Simulation summary

PdCsCl$_{3}$ (C2/m, No. 12), lattice fixed to that of CsPdBr$_{3}$ / v2-sregTM / calculated smallest direct gap: 1.734 eV
Ta$_{2}$O$_{5}$ (Pmmn, No. 59), (001) biaxial strain, ε = -2% / hybrid DFT (HSE06) / calculated smallest direct gap: 4.838 eV [measured: unstrained Ta2O5 (Amm2): band gap 4.0 eV (powder, diffuse reflectance)]
Ag$_{4}$NaBr$_{5}$ (I4/mmm, No. 139) / WC / calculated smallest direct gap: 2.059 eV
SiC (Imm2, No. 44), at p = 10 GPa / evGW0@r2SCAN / calculated smallest direct gap: 2.527 eV [measured: SiC (cubic, F-43m) at ambient pressure: smallest direct gap 6.0 eV (300 K)]
Ba$_{2}$SeH$_{2}$ (P-3m1, No. 164), at p = 4 GPa / mBEEF / calculated smallest direct gap: 2.935 eV
Ga$_{4}$HgSb$_{4}$Te (R3m, No. 160) / B3PW91 / calculated smallest direct gap: 0.681 eV
WSc$_{6}$O$_{12}$ (R-3, No. 148), +5.4% shear deformation between [1-100] and [0001] / LAK / calculated smallest direct gap: 3.986 eV
SrHOI (P6$_{3}$mc, No. 186), at p = 1.5 GPa / r2SCANh / calculated smallest direct gap: 4.872 eV
HfSiO4 (I41/amd) / DFT (LDA) / calculated smallest direct gap: 5.750 eV
AuPS$_{2}$ (Pm, No. 6) / DD-r2SCANH / calculated smallest direct gap: 1.972 eV
AlY$_{3}$Sc$_{2}$N$_{6}$ (Cmmm, No. 65) / DD-PBE0 / calculated smallest direct gap: 1.179 eV
FeAs2 (Pnnm), at 2 GPa / HSEsol (remark: doubtful: the k-points may have missed a band edge, or a crossing of bands) / calculated smallest direct gap: 1.714 eV
Mg3Zn2S3Se2 (R3m), -1.5% uniaxial strain along [1-100] / DFT (r2SCAN) / calculated smallest direct gap: 2.581 eV
TaInSr$_{2}$O$_{6}$ (C2/m, No. 12), lattice fixed to that of Sr$_{2}$GaTaO$_{6}$ / DD-r2SCANH+SOC / calculated smallest direct gap: 7.291 eV [measured: unstrained TaInSr2O6 (P21/c): band gap 3.84 eV (powder, diffuse reflectance)]
ordered Mg$_{0.5}$Zn$_{0.25}$Cd$_{0.25}$S (I-4, No. 82) / DSH / calculated smallest direct gap: 4.280 eV
ordered Zn$_{2}$Si$_{0.5}$Ge$_{0.5}$O$_{4}$ (F-43m, No. 216) / DD-r2SCANH / calculated smallest direct gap: 5.182 eV